Computed values

Li1 Pt2 Zr1 (space group Fm-3m, #225) by r²SCAN, for the best-conducting or the mean polarisation (remark: above a zero of ε1 at 2.43 eV that is too damped to count) → energy of the lowest-lying plasmon mode for the most conducting or the mean polarization 12.70 eV
Ba2 S4 Ti1 (space group Pnma, #62) by r²SCAN+rVV10 → mass density 3.92 g/cc, energy relative to the most stable decomposition products -5 meV atom⁻¹, cohesive energy (E_coh) 5.24 eV atom⁻¹
N2 Th1 Zn1 (space group R-3m, #166) by r²SCAN+rVV10 → magnetic moment per atom 0.00 μB/atom
Hg1 Pd2 (space group Cmmm, #65) by phonons alone in r²SCAN, at 300 K → electron MFP at room temperature from r²SCAN 25.2 nm
Ca1 Mg1 P2 Se6 (space group R3, #146) by r²SCAN+rVV10 → magnetic moment per atom 0.00 μB/atom
As1 Te2 Zr2 (space group R-3m, #166) by r²SCAN+rVV10 → cell volume per atom 26.2 Å^3/atom
Ni3Tl2S2 (space group R-3m) by DFT (r2SCAN) (remark: the magnetic order is undecided) → max. atomic moment 0.13 μ_B, μ_0M_s 0.04 T, magnitude of the spin polarization at the Fermi level 2 %, magnetic energy difference ΔE = E_other − E_FM (lowest-energy other order) 1 meV per magnetic atom
MoAlB MAB phase by DFT (r2SCAN) → modulus of rigidity 154.5 GPa, E 377 GPa [expt.: shear modulus = 151.2 GPa (layered orthorhombic MoAlB, ceramic, 300 K, resonant ultrasound spectroscopy), Young's modulus = 372.9 GPa (layered orthorhombic MoAlB, ceramic, 300 K, resonant ultrasound spectroscopy)]